Simulation summary

| Formula | Space group | Case | Method | Remark | Result | measured |
|---|---|---|---|---|---|---|
| B2 IrAl | Pm-3m, no. 221 | at 8 gigapascals | GGA-PBEsol | without LO-TO splitting | highest-frequency Γ mode without LO–TO splitting 313 1/cm | - |
| K4Au4SnSi | C2, no. 5 | - | PET-MAD-S 1.6 (machine-learned potential) | - | formation energy from the elements -0.30 eV atom⁻¹ | - |
| SiO2 | Fd-3m | - | PET-MAD-S 1.6 (machine-learned potential) | - | cell volume per atom 16.9 Å^3/atom | volume = 15.04 Å³/atom (diffraction) |
| C4Cl6 | C2/m, no. 12 | at 6 gigapascals | LDA | - | theoretical electronic band gap 3.14 eV | - |
| YTaN2O | P4mm, no. 99 | at 10 gigapascals | GGA-PBEsol | - | hole effective mass (harmonic mean over directions) 0.383 m0 | - |
| C5H4N2O3Te2 | P-1, no. 2 | - | rVV10 | - | effective mass of electrons 1.88 m0 | - |
| CuSc2AlO5 | P3m1, no. 156 | - | HSE | - | theoretical electronic band gap 1.48 eV | - |
| PtSn4-type IrSn4 | - | uniaxial strain ∥ [001]: +2%, transverse dimensions constant | OFR2 | doubtful | density of states N(E) averaged over approximately EF ± 0.2 eV 0.419 states/eV per atom | - |
| V3SnC | Cmcm, no. 63 | - | GGA-PBEsol | - | density of states N(E) averaged over approximately EF ± 0.2 eV 0.844 states/eV per atom | - |
| Hf4SnS3Se7 | P3m1, no. 156 | +1.6% strain applied along the [1-100] axis | HSE06+D3 | - | cell volume per atom 25.2 Å^3/atom | - |
| COSe | R3m, no. 160 | ε_biax = +3% in the (10-10) plane | r²SCAN+D3(BJ) | doubtful | effective mass of electrons 1.61 m0 | - |
| Cu7Cd | Fm-3m, no. 225 | lattice fixed to that of Cu7In | GFN1-xTB (tight binding) | - | polycrystalline longitudinal sound velocity 3.139 km s⁻¹; isotropic aggregate VS 1.278 km s⁻¹; θD from elastic constants 175.3 K | - |
| Ir4Mn | C2/m, no. 12 | - | PBEsol+DMFT | - | largest paramagnetic-state d-shell local moment at long times 2.521 Bohr magnetons; max. d-shell μ_inst 3.015 Bohr magnetons | - |
| zirconium orthogermanate (ZrGeO4) | I41/amd, no. 141 | - | r²SCAN | - | formation energy from the elements -2.78 eV atom⁻¹ | - |
| Mg5NbO6 | C2/m, no. 12 | - | PET-OMat-S (machine-learned potential) | - | bulk modulus B 144 GPa | - |
| cinnabar-type mercury(II) selenide | P3221, no. 154 | at 1 gigapascals | rev-vdW-DF2 | - | softest optical mode frequency at q = 0 (negative if unstable) 30.73 1/cm | - |